Simulation summary

When Ba2PbTeO6 (I4/m, #87) is calculated with HSE, the calculated lowest direct bandgap is 4.15 eV, the ρ_calc is 7.24 g/cm^3 and the energy relative to the most stable decomposition products is -11 meV atom⁻¹.
We ran r²SCAN on CaGdI5 (P1) and found that its calculated lowest direct bandgap is 2.62 eV.
When Na2SiB3 (R-3m, #166) is calculated with HSE, the calculated lowest direct bandgap is 1.73 eV.
When K2Mn2OSe2 (I4/mmm, #139) is calculated with r2SCAN+rVV10, the calculated lowest direct bandgap is 2.10 eV.
We ran r2SCAN+rVV10 on TeO2 (P-421m, #113) and found that its calculated lowest direct bandgap is 4.15 eV. When TeO2 (alpha-TeO2 (paratellurite), P41212) is measured, the smallest direct gap is 3.79 eV (powder, diffuse reflectance spectroscopy).
When LiP (Pna21) is calculated with HSE, the calculated lowest direct bandgap is 1.86 eV.
We ran HSE on Na3SeS2 (P-62m, #189) and found that its calculated lowest direct bandgap is 2.14 eV.
We ran HSE on CaCd(OH)4 (Pm) and found that its calculated lowest direct bandgap is 4.66 eV.
We ran HSE on La2CrO6 (I-42m, #121) and found that its calculated lowest direct bandgap is 3.90 eV. When La2CrO6 (C2/c) is measured, the band gap is 2.39 eV (powder, diffuse reflectance absorption edge).
We ran HSE on Ba2AgO2Cl (R-3m) and found that its calculated lowest direct bandgap is 4.06 eV.
When ThSeS (P21/c, #14) is calculated with HSE, the calculated lowest direct bandgap is 2.87 eV.
When LiVP2O7 (P21, #4) is calculated with r2SCAN+U, the calculated lowest direct bandgap is 1.78 eV.
When CuSBr (P21/c, #14) is calculated with HSE, the calculated lowest direct bandgap is 0.82 eV.
When MoO3 (P63/m, #176) is calculated with r2SCAN+rVV10, the calculated lowest direct bandgap is 3.29 eV. In experiments on MoO3 (orthorhombic alpha-MoO3, Pnma), the smallest direct gap is 3.2 eV (nanostructure, diffuse reflectance spectroscopy).
We ran HSE on Li5CuN2 (Pmmm, #47) and found that its calculated lowest direct bandgap is 1.28 eV, its ρ_calc is 2.47 g/cm^3 and its energy relative to the most stable decomposition products is 33 meV atom⁻¹.
We ran GGA-PBE on cubic NaClO3 and found that its calculated lowest direct bandgap is 5.59 eV.
When Ho2S3 (R-3c) is calculated with HSE (remark: 4f levels left out), the calculated lowest direct bandgap is 3.67 eV. When Ho2S3 (monoclinic, P21/m) is measured, the band gap is 2.58 eV.
When MgAl2SiAs4 (Cmc21, #36) is calculated with HSE, the calculated lowest direct bandgap is 1.39 eV.
When CsAuCl3 (P-1, #2) is calculated with HSE, the calculated lowest direct bandgap is 1.00 eV.
We ran r2SCAN+U on TlCoCl3 (R-3c, #167) and found that its calculated lowest direct bandgap is 3.14 eV.
We ran r²SCAN on LaAuCN2 (P21/m, #11) and found that its calculated lowest direct bandgap is 0.83 eV.
We ran HSE on Lu2Hf2O7 (P1, #1) and found that its calculated lowest direct bandgap is 5.81 eV, its calculated Eg (with SOC) is 5.74 eV and its energy relative to the most stable decomposition products is 29 meV atom⁻¹.
We ran r2SCAN+rVV10 on Sc2CF2 (R-3m) and found that its calculated lowest direct bandgap is 1.65 eV.
When Cs2PbTa2O7 (R-3m) is calculated with HSE, the calculated lowest direct bandgap is 5.12 eV.
We ran HSE on CsKPt3Se4 (Fdd2) and found that its calculated lowest direct bandgap is 2.29 eV.
We ran HSE on TlHg5Br11 (C2/m) and found that its calculated lowest direct bandgap is 3.44 eV.
When Ba3NF3 (Pm-3m) is calculated with HSE, the calculated lowest direct bandgap is 1.62 eV, the ρ_calc is 4.77 g/cm^3 and the energy relative to the most stable decomposition products is 113 meV atom⁻¹.
We ran HSE on cubic CdO2 and found that its calculated lowest direct bandgap is 3.25 eV.
When Cs2Na2TiTe4 (C222, #21) is calculated with HSE, the calculated lowest direct bandgap is 2.12 eV.
We ran HSE on Cs2K4S3 (P6322, #182) and found that its calculated lowest direct bandgap is 3.22 eV.
When K2MnVCl6 (Fm-3m, #225) is calculated with r2SCAN+U, the calculated lowest direct bandgap is 2.46 eV.
When KAu3S2 (R-3m, #166) is calculated with HSEsol, the calculated lowest direct bandgap is 3.71 eV, the ρ_calc is 6.47 g/cm^3 and the energy relative to the most stable decomposition products is -3 meV atom⁻¹.